Simulation summary

Crystal, Symmetry, Case, Theory, Atomic volume [Å^3/atom], observed
BaAlGe, P-6m2, +2.25% biaxial strain in the (0001) plane, GGA-PBEsol, 28.5, -
GeBiSbSe4, I-4m2, -, WC, 26.4, -
LaLuO3, P3m1, +1.6% biaxial strain in the (0001) plane, MACE-MPA-0 (machine-learned potential), 14.9, -
TiCoCuAl, P4mm, +1.6% biaxial strain in the (001) plane, GGA-PBEsol, 12.9, -
CsLiSO, P3m1, -, LAK, 26.0, -
Ta3W2Pt5, P4/mmm, -, PBE+rVV10L, 16.0, -
silver plumbite, C2/c, -, CHGNet 0.3.0 (machine-learned potential), 18.5, volume 17.34 Å³/atom (diffraction)
wurtzite GaAs, P63mc, -, LDA, 22.2, GaAs (F-43m): volume 22.59 Å³/atom (diffraction)
rock-salt TiN, Fm-3m, -3.6% uniaxial strain along [111], TPSS, 9.4, unstrained TiN (Fm-3m): volume 9.51 Å³/atom (diffraction)
HfSnS4, P-3m1, -, PET-OMat-S+D3(BJ) (machine-learned potential), 22.1, -
Li2ThN2, P-3, external pressure of 6 GPa, r2SCAN+rVV10, 12.4, Li2ThN2 (P-3) at ambient pressure: volume 13.11 Å³/atom (diffraction)
Cs2Zn3ZrF12, R-3m, +2.4% isotropic strain within the (0001) plane, GGA-PBE, 18.4, -